{"formula": "MoW3S8", "sg": "Imm2", "xc": "GFN1-xTB (tight binding)", "average volume per atom [Å3/atom]": 17.2}
{"formula": "Al3V3P8", "sg": "R3", "xc": "DFT (PBEsol)", "formation energy per atom [eV atom⁻¹]": -0.05}
{"formula": "LiNbMoO6", "sg": "R3", "xc": "DFT (PBE)", "ρ_calc [g cm⁻³]": 4.395, "average nearest-neighbor distance [Å]": 1.859, "cell length a [Å]": 5.270, "unit-cell edge length c [Å]": 13.75, "mean distance between the molybdenum site and the 6 closest atoms [Å]": 1.947}
{"formula": "wurtzite LiI", "xc": "PET-OMAD-S (machine-learned potential)", "Voigt–Reuss–Hill shear modulus [GPa]": 3.52, "E_Hill [GPa]": 9.76, "elastic stiffness constant C11 [GPa]": 18.83, "elastic stiffness constant C12 [GPa]": 12.59, "elastic stiffness constant C13 [GPa]": 11.33, "elastic stiffness constant C33 [GPa]": 21.45, "experimental value": "LiI (NaCl structure, Fm-3m): Young's modulus = 27.45 GPa (polycrystal, 298 K, Voigt-Reuss-Hill average of single-crystal constants, from single-crystal elastic constants); LiI (rock salt, Fm-3m): shear modulus = 10.89 GPa (single crystal, 295 K, Hill average of single-crystal constants, ultrasonic pulse)"}
{"formula": "Ag3CdNiSe4", "sg": "P-43m", "xc": "SCAN", "density of electronic states g(E) within roughly 0.2 eV on either side of the Fermi level [states/eV per atom]": 0.548, "spin polarization ratio near the Fermi energy [%]": 27.03, "largest atomic spin magnetic moment [μB]": 0.981}
{"formula": "SnC", "sg": "P6_3mc", "case": "uniaxial [1-100] strain of -2.4%, laterally clamped", "xc": "DFT (PBE)", "calculated lowest direct bandgap [eV]": 0.725}
{"formula": "Rb12IClBr10", "sg": "C2/m", "xc": "r2SCAN meta-GGA", "shortest center-to-vertex distance in the I coordination polyhedron [Å]": 3.655, "distance from iodine to the furthest atom in its first coordination sphere [Å]": 4.176}
{"formula": "WMoS3Se", "sg": "P3m1", "case": "-4.5% biaxial strain in the (0001) plane, other dimensions held", "xc": "GW (G₀W₀@PBEsol)", "calculated electronic band gap [eV]": 1.19}
{"formula": "MnFePt6", "sg": "Fm-3m", "case": "keeping the MnFeNi6 lattice", "xc": "DFT (PBE)", "remark": "doubtful", "magnetic moment [μB/atom]": 0.93}
{"formula": "lonsdaleite (C)", "sg": "P63/mmc", "xc": "GFN1-xTB (tight binding)", "Voigt–Reuss–Hill shear modulus [GPa]": 513.4, "E_Hill [GPa]": 1164, "elastic stiffness constant C11 [GPa]": 1258, "elastic stiffness constant C12 [GPa]": 215.1, "elastic stiffness constant C13 [GPa]": 94.80, "experimental value": "C (diamond, Fd-3m): shear modulus = 534 GPa (natural diamond), Young's modulus = 1200 GPa (natural diamond)"}
{"formula": "AsP", "case": "two-dimensional structure, +0.75% in-plane biaxial strain", "xc": "HSE06@PBE", "VBM depth below vacuum [eV]": 4.91}
{"formula": "Mo4Se3S5", "sg": "Cm", "case": "-3.6% (100) biaxial strain", "xc": "DFT-LDA", "hole effective mass mh* harmonically averaged over directions [m0]": 1.119}
{"formula": "MgZn5S6", "sg": "Cm", "xc": "DFT (PBE)", "hole effective mass mh* harmonically averaged over directions [m0]": 0.501}
{"formula": "Zn7Se2Te5", "sg": "R3m", "xc": "revTPSS", "hole effective mass mh* harmonically averaged over directions [m0]": 0.238}
{"formula": "ScInGa2O6", "sg": "R3", "case": "uniaxially strained by -1.2% along [1-100]", "xc": "DFT (PBE)", "conduction-band effective mass [m0]": 0.30}
{"formula": "PbO", "sg": "P63mc", "xc": "vdW-DF-cx", "remark": "doubtful: it relaxed to a cell whose proportions differ from the given one's by over 8%", "average volume per atom [Å3/atom]": 21.2, "experimental value": "PbO (P4/nmm): volume = 19.64 Å³/atom (2 K, diffraction)"}
{"formula": "ScHfH4", "sg": "R-3m", "xc": "DFT (PBEsol)", "density of electronic states g(E) within roughly 0.2 eV on either side of the Fermi level [states/eV per atom]": 0.214}
{"formula": "RbCuMnS2", "sg": "I-4m2", "case": "biaxially strained by -4.5% in the (001) plane, cell otherwise fixed", "xc": "DFT (PBE)", "average nearest-neighbor distance [Å]": 2.588, "shortest center-to-vertex distance in the S coordination polyhedron [Å]": 2.392, "distance from sulfur to the furthest atom in its first coordination sphere [Å]": 2.392}
{"formula": "FeNiTe2", "sg": "P-3m1", "case": "-4.5% biaxial strain in the (10-10) plane", "xc": "DFT-LDA", "density of electronic states g(E) within roughly 0.2 eV on either side of the Fermi level [states/eV per atom]": 0.922, "⟨vF⟩ [10⁵ m/s]": 3.078, "total energy per atom referenced to zero strain [meV atom⁻¹]": 51.19, "average in-plane stress (tensile positive) [GPa]": -11.40}
{"formula": "Fe2CoNi", "sg": "P4/mmm", "case": "+0.5% (001) biaxial strain", "xc": "DFT (PBE)", "average volume per atom [Å3/atom]": 11.6}
{"formula": "w-BN", "sg": "P6_3mc", "case": "uniaxially strained by +1% along [11-20]", "xc": "PET-OMAD-S (machine-learned potential)", "total energy per atom referenced to zero strain [meV atom⁻¹]": 1.552, "axial stress under uniaxial loading (tensile positive) [GPa]": 8.372}
{"formula": "10H-SiC", "sg": "P3m1", "case": "at 15 gigapascals", "xc": "r2SCAN meta-GGA", "average volume per atom [Å3/atom]": 9.7, "experimental value": "SiC (P3m1) at ambient pressure: volume = 10.34 Å³/atom (diffraction)"}
{"formula": "InSe", "sg": "I4/mcm", "xc": "r2SCAN meta-GGA", "remark": "without LO-TO splitting", "highest phonon wavenumber at q = 0 (without LO–TO splitting) [cm-1]": 234, "experimental value": "InSe (γ (3R), R3m): highest zone-centre phonon = 225 cm⁻¹ (single crystal, A1 nonpolar mode, Raman scattering)"}
{"formula": "Mg2Cd4S3Te3", "sg": "P3m1", "case": "keeping the Mg2Zn4S3Te3 lattice", "xc": "DFT-LDA", "calculated electronic band gap [eV]": 0.33}
{"formula": "SnGe4Si", "sg": "Imm2", "case": "+2% biaxial strain in the (001) plane, other dimensions held", "xc": "DFT (PBEsol)", "average in-plane stress (tensile positive) [GPa]": 2.713}
{"formula": "NbSiC2", "sg": "P3m1", "case": "P3m1 order with 25% unlike pairs", "xc": "DFT (PBE)", "density of electronic states g(E) within roughly 0.4 eV on either side of the Fermi level [states/eV per atom]": 0.293, "energy difference ΔE with respect to the P63mc ordered configuration [meV atom⁻¹]": -102.7}
{"formula": "ZrHfO4", "sg": "P4/mmm", "xc": "DFT (PBEsol)", "ρ_calc [g cm⁻³]": 8.585, "average nearest-neighbor distance [Å]": 2.186, "cell length a [Å]": 3.574, "unit-cell edge length c [Å]": 5.054, "mean distance between the hafnium site and the 8 closest atoms [Å]": 2.185}
{"formula": "delafossite CuInO2", "sg": "R-3m", "case": "+1.5% biaxial strain in the (11-20) plane", "xc": "PET-OMAD-S (machine-learned potential)", "min. optical phonon freq. at Γ (imag. as negative) [cm-1]": 120.0}
{"formula": "eta2-AlCu", "case": "uniaxially strained by +1.2% along [001]", "xc": "DFT-LDA", "cell length a [Å]": 11.84, "b-axis lattice constant [Å]": 4.005, "unit-cell edge length c [Å]": 6.848, "ρ_calc [g cm⁻³]": 5.668, "average nearest-neighbor distance [Å]": 2.424, "shortest center-to-vertex distance in the Cu coordination polyhedron [Å]": 2.348, "experimental value": "unstrained AlCu (η, C2/m): density = 5.31 g/cm³"}
{"formula": "HgAs2O6", "sg": "P-31m", "xc": "PBE+D4", "calculated lowest direct bandgap [eV]": 1.129}
{"formula": "SiGe", "sg": "Cm", "xc": "optB88-vdW", "average volume per atom [Å3/atom]": 23.1}
{"formula": "MoSi2-type Au2Al", "case": "at 8 gigapascals", "xc": "WC", "density of electronic states g(E) within roughly 0.2 eV on either side of the Fermi level [states/eV per atom]": 0.230, "⟨vF⟩ [10⁵ m/s]": 11.62}